First-principles data

At the r²SCAN level, rhombohedral Sc₈AsP₃Te₄ (R-3m, #166) shows an electrons per atom (filled shells, P 3p) of 4.1, a band centre from the Fermi level (filled shells, P 3p) of -3.53 eV, an electrons per atom (filled shells, Te 5s) of 1.7, a band centre from the Fermi level (filled shells, Te 5s) of -12.24 eV, an electrons per atom (filled shells, Te 5p) of 4.7 and a band centre from the Fermi level (filled shells, Te 5p) of -3.85 eV.
At the r²SCAN+rVV10 level, C14H14Cl2N2OZn (P-1) shows a volume of 10.4 Å³ per atom. Experiment gives it a volume of 11.29 Å³/atom (293 K, diffraction).
At the r²SCAN+rVV10 level, monoclinic Tl₂ErYSe₄ (P2/m, #10) shows a hole mass (normal to the ab plane) of 0.16 m_e, a hole mass (along a) of 0.45 m_e and a hole mass (along b) of 0.46 m_e.
According to r²SCAN, monoclinic CoNi₂Sn₄ (C2/m, #12) has an electrons per atom (filled shells, Co 3d) of 8.1, a band centre from the Fermi level (filled shells, Co 3d) of -1.39 eV, an electrons per atom (filled shells, Ni 3d) of 8.9, a band centre from the Fermi level (filled shells, Ni 3d) of -1.97 eV, an electrons per atom (filled shells, Sn 5s) of 1.5 and a band centre from the Fermi level (filled shells, Sn 5s) of -7.44 eV.
According to r²SCAN, orthorhombic Ag₈TiS₆ (Pna2₁, #33) has an energy above hull of 4 meV/atom, a cohesive energy of 3.42 eV/atom and a density of 6.06 g/cm³.
According to r²SCAN + spin-orbit coupling, tetragonal BaPd₂O₃ (I4₁/amd, #141) has a r2SCAN gap with the coupling of 1.26 eV.
According to r²SCAN+U, Na2InCrO4 (P2/m) has a mean Bader charge (Na) of 0.86 e, a mean Bader charge (In) of 1.88 e, a mean Bader charge (Cr) of 1.83 e and a mean Bader charge (O) of -1.36 e.
At the HSE06 level, monoclinic ZnTa₂(P₂O₇)₃ (P2₁/c, #14) shows a computed band gap of 5.20 eV.
At the r²SCAN+U level, monoclinic CrH₂P₃O₁₀ (P2₁/c, #14) shows an electron density of states mass of 12 m_e, an effective density of conduction states at 300 K of 1e+21 per cm³, a distance to the next conduction band of its spin of 0.00 eV, a distance to the conduction bottom of the other spin of 0.86 eV, a hole mass of 14 m_e and a hole density of states mass of 8.6 m_e.
At the r²SCAN level, monoclinic K₂Pd(CO₃)₂ (C2/m, #12) shows a formation energy of -1.55 eV per atom.
At the r²SCAN level, monoclinic TaRh₆Pt₂ (C2/m, #12) shows an elastic constant (C44) of 175 GPa, an elastic constant (C55) of 125 GPa, an elastic constant (C66) of 173 GPa, an elastic constant (C15) of 28.1 GPa, an elastic constant (C25) of 6.1 GPa and an elastic constant (C35) of -39.5 GPa.
According to r²SCAN, In5GaSn4 (P4/mmm) has a states at the Fermi level of 0.50 per eV per atom.
At the r²SCAN level, monoclinic Ti₂Rh₃Ir₃ (Pm, #6) shows a resistivity times mean free path along worst axis of 10.8 ×10⁻¹⁶ Ω m².
At the r²SCAN+rVV10 shifted to the HSE06 gap level, orpiment (As2S3) (P21/c) shows an onset of direct absorption at 1 per μm of 2.94 eV, a computed onset above band gap of 0.22 eV, an onset of direct absorption at 10 per μm of 3.13 eV, a direct absorption at 589 nm of 0.00 per μm and an efficiency of an ideal solar cell 0.5 μm thick by direct absorption of 4.7 %.
According to r²SCAN, tetragonal Mg₃NbPd₁₂ (P4/mmm, #123) has a reflectance (450 nm) of 56 %, a reflectance (550 nm) of 62 %, a reflectance (633 nm) of 64 % and a reflectance (650 nm) of 64 %.
According to r²SCAN, monoclinic TiNi₄Ge (C2/m, #12) has a states at the Fermi level of 0.56 per eV per atom.